Simulation summary

With DFT-r2SCAN, we obtain for Rh2BaP2 (space group I4/mmm) an electron–phonon mass-enhancement parameter λ of 0.54, a proportion of the total e-ph coupling strength λ carried by the three lowest-lying branches of 26 %, a superconducting Tc of 1.7 K, a superconducting Tc from anisotropic theory of 2.2 K, a superconducting transition temperature from the McMillan formula of 2.1 K and a superconducting transition temperature from the Allen–Dynes formula of 2.1 K. Experiment gives it a superconducting temperature of 1 K (by resistivity and heat capacity, on single crystals).
With PBEsol + spin-orbit coupling, we obtain for Hf2Si (space group I4/mcm) a maximum phonon energy of 44 meV.
Calculations on IrP2 (space group P21/c) with r2SCAN + spin-orbit coupling (remark: The undoped crystal's own electrons and holes change the coefficient by 10 μV/K or more up to 10¹⁹ per cm³ at 900 K, and the second set's often at heavier doping and lower temperature too. Those values hang on the gap, and on giving electrons and holes the same relaxation time. r2SCAN usually makes a gap too narrow. HSE06 gives these bands a gap of 1.17 eV) yield an intrinsic conductivity per unit relaxation time (σ/τ) along the best-conducting principal axis at T = 600 K of 0.0057 ×10¹⁸ per Ω m s, an intrinsic conductivity per unit relaxation time (σ/τ) along the best-conducting principal axis at T = 900 K of 0.12 ×10¹⁸ per Ω m s, an undoped electrical conductivity over relaxation time along the second principal axis at 600 K of 0.0048 ×10¹⁸ per Ω m s, an undoped electrical conductivity over relaxation time along the second principal axis at 900 K of 0.098 ×10¹⁸ per Ω m s, a smallest principal value of intrinsic σ/τ at 600 K of 0.0044 ×10¹⁸ per Ω m s and a smallest principal value of intrinsic σ/τ at 900 K of 0.098 ×10¹⁸ per Ω m s.
With r2SCAN+U, we obtain for Ni3Cr2O8 (space group C2221) (at 600 K) a median heat-carrier MFP of 26 nm, a thermal-conductivity-weighted median phonon group velocity of 3.5 km s⁻¹ and a median lifetime of the phonons responsible for heat conduction of 7.5 ps.